HfSiC2 (P63mc) / r2SCAN / electron effective mass m* 0.35 mₑ
rock-salt GaN (Fm-3m), -2% biaxial strain in the (111) plane / r2SCAN (remark: without LO-TO splitting) / highest Γ-point phonon frequency 300 cm-1 [measured: unstrained GaN (F-43m): highest zone-centre phonon = 552 cm⁻¹]
Ac1 Cs1 Se1 Te1 (R3m), -1.6% uniaxial strain along [0001] / PBEsol / calculated band gap E_g 1.85 eV
Ba2 Ge1 S4 (P2_1/m) / r2SCAN (remark: without LO-TO splitting) / highest Γ-point phonon frequency 406 cm-1
Fe1 Mn2 Ru1 (Pmm2), at 4 GPa / PBEsol / electronic DOS in a window of about ±0.2 eV centered on the Fermi energy 1.108 states/eV per atom / average band velocity magnitude at E_F 3.352 10⁵ m/s
Hg4 S1 Se1 Te2 (I-42m) / r2SCAN / average volume per atom 31.5 A^3/atom
Nb1 Ta1 W1 Zn1 (I4/mmm) / WC / calculated band gap E_g 0.00 eV
Au2CuSbSe4 (I-42m), at 0.5 GPa / HSE06 / average volume per atom 25.4 A^3/atom